DFT results

PET-OMat-S+D3(BJ) (machine-learned potential) gives Li3BrICl (space group Cc) a volume of 24.4 Å³/atom.
r2SCAN meta-GGA predicts that SnZr3 (space group Cmcm) has a volume of 22.3 Å³/atom. Measurements on SnZr3 (Pm-3n) find a volume of 22.31 Å³/atom (diffraction).
DFT-LDA gives Mg2Cu3Ge (space group R-3m) a volume of 14.0 Å³/atom.
DFT (PBEsol) predicts that ordered Ga0.75Al0.25N (space group R3m) has a volume of 11.2 Å³/atom.
r2SCAN meta-GGA gives Al6NiRh4Ru (space group I4/mmm) a volume of 13.0 Å³/atom.
DFT (PBEsol) gives AlGaIn2N2P2 (space group Amm2) a volume of 17.4 Å³/atom.
PET-OMAD-S (machine-learned potential) gives Pb4SSe2Te (space group C2/m) a volume of 28.9 Å³/atom.
DFT-LDA gives AlS (space group P63/mmc) a volume of 20.8 Å³/atom.